Calculated properties

Calculations on a (111) slab of Cu3Sn (~9 Å thick, outermost Sn replaced by Al) with HSE06 (remark: doubtful: this k-mesh is coarse for a metal) yield an electron work function of 4.62 eV.
Calculations on Cu2C2N2SeS (Pm) with r²SCAN+SOC yield an electron effective mass m* of 0.50 mₑ.
Calculations on the (010) face of AsGaIn2P2 (No. 8) (t_film = 10.2 Å) with HSE06 yield a valence band maximum below the vacuum level of 5.49 eV.
Calculations on a Sn dopant on an Al site in AlIn2Zr3 (No. 123) (on 1 of 4 sublattice sites) with r²SCAN yield a N(E) within ~0.4 eV of EF of 0.600 states/eV per atom.
Calculations on the (110) face of Cu2Hf3Ru (No. 123) (t_film = 9.1 Å) with PBEsol yield a surface energy γ of 1.90 J/m^2.
With r²SCAN, we obtain for In2NiPdSr2 (No. 31) a cell volume per atom of 24.1 Å³/atom.
Calculations on the (11-20) face of SbSc2Se (No. 187) (t_film = 7.9 Å) with PBEsol yield a surface energy γ of 1.00 J/m^2.
With r²SCAN+rVV10, we obtain for Sr4Cr3O10 (I4/mmm) (remark: not the ground state) a N(E) within ~0.4 eV of EF of 0.444 states/eV per atom, a DOS spin polarization near EF of 99.97 % and a maximum site-projected spin moment of 1.815 μB.
Calculations on Al2DySi2 (No. 164) with MS-B86bl (remark: not the ground state; doubtful: it includes the strain energy of another functional's geometry) yield a formation energy from the elements of -0.37 eV/atom.
With PBEsol, we obtain for Cu2GeS3 (No. 8) a cell volume per atom of 18.0 Å³/atom.
With LDA, we obtain for the (110) face of Al2LaY (No. 123) (t_film = 15.5 Å) an electron work function of 3.27 eV.
Calculations on the (100) face of Cu2InSc2 (No. 127) (t_film = 7.1 Å) with r²SCAN yield an electron work function of 3.55 eV.
Calculations on CaO3Pd (No. 63) with PBEsol yield a calculated maximum gap around the Fermi energy of 0.725 eV and a calculated energy gap between occupied and unoccupied states of 0.725 eV.
Calculations on a neutral Ti vacancy (site 2 of 2) in HfO8SiTi2 (No. 3) (24-site supercell, all Δμ = 0 relative to the elemental phases) with MACE-MPA-0 (machine-learned potential) yield a formation enthalpy of 14.15 eV.
With PBEsol, we obtain for the (110) face of GaGe2Sb (No. 122) (t_film = 8.4 Å) an electron work function of 4.42 eV.
With PBEsol, we obtain for F5MnSr (No. 15) (remark: not the ground state) a calculated maximum gap around the Fermi energy of 0.623 eV and a calculated energy gap between occupied and unoccupied states of 0.216 eV.
Calculations on CoAg2Ni6Cu6 (Fmm2) with PBEsol yield a N(E) within ~0.4 eV of EF of 0.991 states/eV per atom, a DOS spin polarization near EF of -52.72 %, a maximum site-projected spin moment of 1.683 μB and an excess enthalpy over a mechanical mixture of I4mm CoNi2Cu2 and I4mm AgNi2Cu2 of 39.47 meV atom⁻¹.
Calculations on the (001) surface of orthorhombic SrSnO3 (Pnma) (5.7 Å film) with r²SCAN yield a surface energy γ of 1.22 J/m^2.
Calculations on a Sc dopant on an In site in ordered In0.25Al0.75N (No. 65) (on 1 of 4 sublattice sites) with HSE06 (remark: doubtful: it includes the strain energy of another functional's geometry) yield a substitution energy of -5.31 eV.
With r²SCAN, we obtain for the (311) face of fluorite CeO2 (t_film = 9.8 Å) a calculated energy gap of 2.14 eV. Experimentally, bulk CeO2 (fluorite, Fm-3m) has a band gap of 3.23 eV (diffuse reflectance).
Calculations on a Tl dopant on an In site (site 2 of 3) in Hf6In5Sb (No. 65) (on 1 of 15 sublattice sites) with TASK yield a N(E) within ~0.4 eV of EF of 0.461 states/eV per atom.
With r²SCAN, we obtain for a Cl dopant on a B site in B2Ta3 (No. 127) (on 1 of 12 sublattice sites) a substitution energy of 4.03 eV.
With LDA, we obtain for a neutral Ge-on-Te antisite (site 1 of 5) in Ge3Sb2SeTe5 (No. 8) (33-site supercell, all Δμ = 0 relative to the elemental phases) (remark: doubtful: it includes the strain energy of another functional's geometry) a formation enthalpy of 1.00 eV.
With r²SCAN+SOC, we obtain for the (11-20) face of BaGa2MgZn2 (No. 164) (t_film = 8.8 Å) an electron work function of 3.44 eV.